Q: What does r2SCAN give for KPt2 (space group Fd-3m)?
A: The calculated band gap is 0.00 eV.

Q: What does HSE06 give for CuBe2GaTe4 (space group I-42m)?
A: The volume is 24.9 Å³/atom.

Task: estimate the r2SCAN result for KSrNb2O6F (space group Ima2).
Answer: electronic permittivity by r2SCAN 4.31

Task: estimate the r2SCAN result for a (0 4 1)-oriented GdTaB4 surface (space group Pbam, orthorhombic).
Answer: work function 3.84 eV

Task: estimate the HSE06, with a core hole and no reference result for Ce2ThO6 (space group Immm, orthorhombic).
Answer: mean O 1s binding energy with a core hole in HSE06 525.85 eV

Q: What does Boltzmann equation in r2SCAN+rVV10 give for PbSnO3 (space group R-3, rhombohedral)?
A: The share of the lattice thermal conductivity that is tunnelling between modes at 300 K by the Boltzmann equation in r2SCAN is 2.28 %, the ratio of the best direction's lattice thermal conductivity to the worst's at 300 K by the Boltzmann equation in r2SCAN is 6.35, the lattice thermal conductivity in its worst direction at 300 K by the Boltzmann equation in r2SCAN is 1.87 W/(m K), the mean width of the phonons, as a share of their frequency, at 300 K by the Boltzmann equation in r2SCAN is 1.29 % and the mean lattice thermal conductivity at 300 K by the Boltzmann equation in r2SCAN is 8.54 W/(m K).

Q: What does r2SCAN give for PtVO4 (space group I41md, tetragonal)?
A: The shear modulus is 106 GPa and the Young's modulus is 280 GPa.

Experiment gives P (Cmce) a band gap of 0.35 eV (orthorhombic black phosphorus (A17)).
Task: estimate the HSE06 result for orthorhombic black P.
Answer: calculated band gap 0.67 eV

Q: What does HSE06 give for In2Mo3O12 (space group Pbcn, orthorhombic)?
A: The net moment is 0.00 μB/atom.

Task: estimate the HSE06, on the structure from r2SCAN, of the electrons alone, at long wavelengths result for Mn5O8 (space group C2/m, monoclinic).
Answer: birefringence 0.362 and refractive index 2.468

Q: What does r2SCAN give for a (1 1 0)-oriented B2AsP surface (space group I-42d, tetragonal)?
A: The surface energy is 1.83 J/m2.

Task: estimate the the Boltzmann equation for a metal (on r2SCAN's electron-phonon coupling, with PBEsol's spin-orbit correction) result for Sc3MgIr2 (space group P4/mmm).
Answer: mean free path of electrons at 300 K in r2SCAN, with any correction for spin-orbit coupling 11.6 nm, phonon-limited resistivity at 300 K 18.75 μΩ cm, Drude lifetime of the electrons at 300 K in r2SCAN, with any correction for spin-orbit coupling 17.2 fs, ratio of the highest to the lowest resistivity by direction in r2SCAN, with any correction for spin-orbit coupling 1.20 and phonon-limited resistivity at 300 K along the best direction in r2SCAN, with any correction for spin-orbit coupling 16.65 μΩ cm

When Mg2SiO4 (Pnma) is measured, the linear thermal expansion coefficient is 11 10⁻⁶/K (298 to 1273 K) and the Grüneisen parameter is 1.2 (α (olivine), 350 to 700 K, mean over range, from heat capacity, expansion, volume and bulk modulus).
Q: What does r2SCAN, quasi-harmonic to first order give for forsterite (Mg2SiO4) (space group Pnma, orthorhombic)?
A: The mean linear thermal expansion at 300 K by r2SCAN is 9.1 10⁻⁶/K, the mean linear thermal expansion from 300 to 1000 K by r2SCAN is 11.0 10⁻⁶/K, the mean Grüneisen parameter at 300 K by r2SCAN is 1.26 and the thermal pressure coefficient at 300 K by r2SCAN is 3.39 MPa/K.

Task: estimate the r2SCAN result for ScV2Al4 (space group I4/mmm, tetragonal).
Answer: volume 16.2 Å³/atom

Q: What does r2SCANh give for SrMg3GeN4 (space group Cm, monoclinic)?
A: The electronic permittivity is 4.95, the lowest optical vibration at Γ is 96 cm⁻¹ and the highest vibration at Γ, with the longitudinal shift is 806 cm⁻¹.

Task: estimate the PBEsol result for BaAg3Al5 (space group Cmcm, orthorhombic).
Answer: density 5.36 g/cm³, energy above competing phases 12 meV/atom and states at Fermi level 0.34 per eV per atom